Calculated properties

HfZr3O8 (Amm2), biaxial ε_∥ = -0.75%, (001) plane | PET-OMAD-S+D3(BJ) (machine-learned potential) | E_strain: 2.189 meV atom⁻¹ | ⟨σ_∥⟩ (tension positive): -4.386 GPa
tetragonal WSi2 | WC | density of states N(E) averaged over approximately E_F ± 0.2 eV: 0.086 states/eV per atom | relative energy vs. the P6222 polymorph: -67.89 meV atom⁻¹
Ga3Al3N4Sb2 (P3m1), at 4 GPa | LDA | calculated band-gap energy: 0.00 eV
MgCd2ZnSe4 (Pm) | r²SCAN | total energy with respect to the Amm2-ordered phase: 6.364 meV atom⁻¹
HfZrO4 (P-4m2), +1% biaxial strain in the (110) plane, other dimensions held | GW (G₀W₀@PBE) | calculated band-gap energy: 5.79 eV
Hg4ZnS5 (R3m), -2.4% biaxial strain in the (10-10) plane | MACE-MPA-0 (machine-learned potential) | E_strain: 6.878 meV atom⁻¹ | ⟨σ_∥⟩ (tension positive): -1.780 GPa
In4Ga2As3Sb3 (C2), +1.2% axial strain in the [001] direction | r²SCAN | a-axis lattice constant: 18.40 Å | cell parameter along the b axis: 6.186 Å | c: 6.257 Å | mass density: 5.544 g/cm³ | ⟨d_NN⟩: 2.591 Å | shortest Ga–neighbor distance in the first coordination shell: 2.491 Å
marcasite-type RuP2 (Pnnm), +2% uniaxial strain along [100] | MACE-MPA-0+D3(BJ) (machine-learned potential) | E_strain: 4.453 meV atom⁻¹ | uniaxial stress σ (positive in tension): 5.013 GPa
Ga2AlNSb2 (I-4m2) | PET-MAD-S 1.6 (machine-learned potential) (remark: without LO-TO splitting) | highest-frequency Γ mode without LO–TO splitting: 405 cm⁻¹
Cu11Ni (P-6m2) | GGA-PBEsol | heat of formation: 0.02 eV/atom
YSc2In2N5 (Immm) | r²SCAN (remark: doubtful) | hole eff. mass (directional harmonic avg.): 0.494 mₑ
C15 NbCr2, biaxial ε_∥ = +1%, (111) plane | revPBE | density of states N(E) averaged over approximately E_F ± 0.2 eV: 1.115 states/eV per atom
CuInO2 (R3m), +0.75% axial strain in the [11-20] direction | PET-OMAD-S (machine-learned potential) | mean atomic volume: 13.5 Å3/atom [experiment: unstrained CuInO2 (R-3m): volume 13.60 Å³/atom (diffraction)]
Co3Cu4Pt (P3m1), +2.4% biaxial strain in the (0001) plane, other dimensions held | GGA-PBEsol | net spin moment: 0.62 μ_B/atom
FePd (Pm-3m) | GGA-PBE (remark: not the ground state; without LO-TO splitting) | highest-frequency Γ mode without LO–TO splitting: 170 cm⁻¹
Se (Pm-3m) | GGA-PBEsol | mass density: 6.081 g/cm³ | ⟨d_NN⟩: 2.783 Å | a-axis lattice constant: 2.783 Å | average distance from the Se site to its 6 nearest neighbors: 2.783 Å [experiment: Se (gray, hexagonal, P3121): density 4.809 g/cm³]
CoAl (Pm-3m), on the lattice of RuAl | GGA-PBE (remark: doubtful) | net spin moment: 0.02 μ_B/atom
TiSnSe4, two-dimensional (2D) nanosheet | r2SCAN+SOC | work function Φ: 5.92 eV
Hf2ZrCN2 (P-3m1), +3% [0001] uniaxial strain, lateral dimensions fixed | GGA-PBEsol | ⟨d_NN⟩: 2.296 Å | shortest N–neighbor distance in the first coordination shell: 2.297 Å | longest center-to-vertex distance in the N coordination polyhedron: 2.311 Å
Bi3AlO6 (R3) | SevenNet-l3i5 (machine-learned potential) | elastic stiffness coefficient c44: 23.69 GPa | Hill-averaged Poisson ratio: 0.424 | speed of sound (longitudinal, polycrystalline): 3.631 km/s | transverse elastic wave velocity in the polycrystal: 1.316 km/s | elastic-constant Debye temperature T_D: 182.6 K
BeHgZn6S8 (P3m1) | PET-MAD-S 1.6 (machine-learned potential) | lowest optical phonon frequency at Γ (imaginary shown as negative): 23.14 cm⁻¹
Hf3TiS4Se4 (P3m1) | PBE+D3(BJ) (remark: without LO-TO splitting) | highest-frequency Γ mode without LO–TO splitting: 322 cm⁻¹
3R-MoSe2, biaxial ε_∥ = -2%, (0001) plane | GW (G₀W₀@PBE) | calculated smallest direct gap: 1.961 eV [experiment: unstrained MoSe2 (P63/mmc): smallest direct gap 1.42 eV (bulk)]
Cu2MnSnS4 (I-42m), in the Cu2MnSnSe4 lattice | GGA-PBEsol | maximum local spin moment: 4.226 μB [experiment: Cu2MnSnS4 (I-42m): ordered moment 4.28 μB (for Mn, at 2 K, by neutron diffraction, on a single crystal)]